DFT results

Crystal & Space group & System & Theory & Result & expt. \\
\hline
Ba$_3$P$_2$S$_8$ & #166 & - & GGA-PBEsol & B$_0$ 42 GPa & - \\
Sr2ScNbO6 & R-3 & - & r2SCAN+D3(BJ)-ATM & formation energy -3.5 eV atom⁻¹ & - \\
NbMnRuIr & F-43m & +0.5% biaxial strain in the (111) plane & HSE & computed E$_{gap}$ 0.0 eV & - \\
Te & #152 & - & HSE03 & computed minimum direct band gap 0.788 eV & band gap = 0.33 eV \\